DFT results

We ran GLLB-SC on InAl3N4 in Pm (+4.5% biaxial strain in the (001) plane) and found that its theoretical smallest direct gap is 3.168 eV. When zinc dichloride in Ibam is calculated with DFT-PBEsol (remark: doubtful), the hole mass (harmonic mean over directions) is 1.169 m_e. We ran HSE06@PBE on SnSiO4 in C2 (+3% biaxial strain in the (010) plane) and found that its theoretical smallest direct gap is 4.966 eV. We ran DFT-PBE on In₂GaSb₃ in C222₁ and found that its density is 5.374 g/cm³, its mean distance to the nearest neighbour is 2.762 Å, its lattice constant a is 6.508 Å, its lattice constant b is 19.44 Å and its lattice constant c is 6.492 Å. We ran DFT (LDA) on HgTi₃ in Pm3̄m (remark: without LO-TO splitting) and found that its highest zone-center phonon frequency is 245 cm-1. We ran PBE+D3(BJ) on CdSnO₂ in P2₁/m (under 6 GPa) and found that its longest distance from Cd to its first shell of neighbours is 2.370 Å and its change in volume is -8.343 %. When W₂MoGe₂Si₄ in Cm is calculated with MACE-MPA-0 (machine-learned potential), the formation energy is -0.26 eV/atom. When ordered Mg₂Si₀.₅Ge₀.₅ in R3̄m is calculated with PET-MAD-S 1.6 (machine-learned potential), the volume is 21.3 Å³/atom. We ran DFT-PBE on Cu₃TeS₃Cl in R3m (-1.6% (101̄0) biaxial strain) and found that its lattice constant c is 10.17 Å, its density is 4.611 g/cm³, its mean distance to the nearest neighbour is 2.319 Å, its shortest distance from Cl to its first shell of neighbours is 2.458 Å, its longest distance from Cl to its first shell of neighbours is 2.471 Å and its strain normal to the (10-10) plane is 1.421 %. As measured, unstrained Cu3TeS3Cl (R3m) has a = 7.35, c = 10.387 Å (diffraction). When Hg2AsI in R3m is calculated with DFT (LDA), the formation energy is -0.18 eV/atom. When KNaNiF₄ in Fmm2 (-0.5% (001) biaxial strain) is calculated with DFT-r2SCAN, the volume is 13.7 Å³/atom. When Cs₄HgCdTe₂ in R3̄m (-1% (0001) biaxial strain) is calculated with DFT-PBE, the theoretical band gap is 1.68 eV. We ran DFT-r2SCAN on AgGaSeTe in Cm (-0.8% axial strain in the [001] direction) and found that its density of states within about 0.2 eV of the Fermi level is 0.356 states/eV per atom and its mean Fermi velocity is 6.697 10⁵ m/s. We ran HSE03 on a 2D form of bismuth telluride iodide (under an in-plane biaxial strain of +2%) (remark: doubtful) and found that its ionization energy is 6.33 eV. When CsCu₃S₂ in P3̄m1 (-3% axial strain in the [11̄00] direction) is calculated with PBE+D3+SOC, the theoretical band gap is 1.82 eV. When TiIrO4 in P21/c (-1.5% uniaxial strain along [001]) is calculated with DFT-PBE, the volume is 10.8 Å³/atom. When monoclinic InGaO₃ in C2/m (+0.8% (001) biaxial strain) is calculated with DFT-PBEsol, the longest distance from O to its first shell of neighbours is 1.880 Å and the strain normal to the (001) plane is -0.558 %. We ran DFT-PBEsol on Ga₂AlP₃ in P3m1 (under uniaxial strain of +2% in the [0001] direction, other dimensions fixed) and found that its energy relative to the unstrained cell is 4.048 meV/atom and its uniaxial stress, positive in tension is 3.309 GPa. When TaFe2 in P63/mmc is calculated with revPBE, the net magnetic moment is 0.90 μB/atom. When LuCuPI in P3m1 is calculated with PET-OMat-S+D3(BJ) (machine-learned potential), the formation energy is -0.65 eV/atom. We ran PBE+D3(BJ) on Al2Se2Te in R3m (on the lattice of Ga2Se2Te) and found that its density of states within about 0.2 eV of the Fermi level is 0.212 states/eV per atom. We ran DFT-PBEsol on rutile-type tungsten dioxide (-2.4% (001) biaxial strain) and found that its lattice constant a is 4.847 Å, its lattice constant c is 2.727 Å, its density is 11.19 g/cm³, its mean distance to the nearest neighbour is 1.935 Å, its shortest distance from O to its first shell of neighbours is 1.935 Å and its longest distance from O to its first shell of neighbours is 2.022 Å. In the lab, unstrained WO2 (P21/c) shows a density of 11 g/cm³. We ran PET-MAD-S 1.6 (machine-learned potential) on Al3As2Sb in P3m1 (+1.5% uniaxial strain along [0001], other dimensions held) and found that its lowest optical phonon at the zone centre (negative if imaginary) is 57.46 cm⁻¹. We ran DFT-PBEsol on ordered MnTe₀.₅Se₀.₅ in P3m1 (ferromagnetically ordered) and found that its largest spin moment on one atom is 4.229 μB.